Calculated properties

According to r²SCAN+rVV10, Ge5Se6 [C2/m] (remark: doubtful: it includes the strain energy of another functional's geometry) has a ΔHf of -0.17 eV atom⁻¹.
At the LDA level, MnPtO4 (manganese platinum oxide) [P-1] (remark: doubtful: it includes the strain energy of another functional's geometry) shows a ΔHf of -1.28 eV atom⁻¹.
According to WC, MgHg2ZnTe4 (magnesium mercury zinc telluride) [R3m] has a ΔHf of -0.34 eV atom⁻¹.
According to PET-MAD-S 1.6 (machine-learned potential), MoWB (molybdenum tungsten boride) [Cmcm] has a ΔHf of -0.31 eV atom⁻¹.
According to PET-MAD-S 1.6 (machine-learned potential), intermetallic Pt4NbV3 [I4/mmm] has a ΔHf of -0.61 eV atom⁻¹.
At the PBEsol+D3 level, Cs3Na3P2 (cesium sodium phosphide) [R-3m] shows a ΔHf of -0.37 eV atom⁻¹.
According to LDA, In2PSb [R3m] has a ΔHf of -0.09 eV atom⁻¹.
At the HSE06 level, Hf4AuGeC2 [P-6m2] (remark: doubtful: it includes the strain energy of another functional's geometry) shows a ΔHf of -0.84 eV atom⁻¹.
At the SCAN level, CaRu3B2 (calcium ruthenium boride) [P6/mmm] (remark: doubtful: it includes the strain energy of another functional's geometry) shows a ΔHf of -0.26 eV atom⁻¹.
At the r²SCAN+rVV10+SOC level, Sr2PtAuZn2Si4 [C222] shows a ΔHf of -0.58 eV atom⁻¹.
According to OFR2, CuTi2As3 (copper titanium arsenide) [P-4m2] has a ΔHf of -0.61 eV atom⁻¹.
According to AM05, GaAl2PAs2 [Immm] has a ΔHf of -0.17 eV atom⁻¹.
At the PBEsol level, LaYAg2Te4 (lanthanum yttrium silver telluride) [P21] shows a ΔHf of -0.92 eV atom⁻¹.
According to rVV10, MgSc2HfN4 (magnesium scandium hafnium nitride) [P2/m] (remark: doubtful: it includes the strain energy of another functional's geometry) has a ΔHf of -1.77 eV atom⁻¹.
In experiments on RuAl (Pm-3m), the formation enthalpy is -109 kJ/mol (calorimetry). At the MS0 level, intermetallic RuAl [P4/mmm] shows a ΔHf of -0.75 eV atom⁻¹.
According to r2SCAN, Rb3WS4 (rubidium tungsten sulfide) [I-43m] has a ΔHf of -1.14 eV atom⁻¹.
According to HSE06, Sr5CaGa4As8 (strontium calcium gallium arsenide) [C2] has a ΔHf of -1.01 eV atom⁻¹.
At the r2SCAN level, intermetallic Fe3InSn2 [P6/mmm] (remark: not the ground state; doubtful) shows a ΔHf of 0.05 eV atom⁻¹.
At the PBEsol level, SrZn2N2 (strontium zinc nitride) [P-3m1] shows a ΔHf of -0.39 eV atom⁻¹.
At the optB88-vdW level, CuHg2AlSe4 (copper mercury aluminum selenide) [I-42m] (remark: doubtful: it includes the strain energy of another functional's geometry) shows a ΔHf of -0.46 eV atom⁻¹.
According to PBEsol, ZnLa3O (zinc lanthanum oxide) [Pm-3m] has a ΔHf of -1.28 eV atom⁻¹.
According to HSE06, Ga4Al2NSb5 [P3m1] has a ΔHf of -0.02 eV atom⁻¹.
At the HSE06 level, Hf2N2O [C2/m] shows a ΔHf of -2.25 eV atom⁻¹.
At the SevenNet-0 (machine-learned potential) level, Mg2Zn5Se2Te5 [R3m] shows a ΔHf of -0.68 eV atom⁻¹.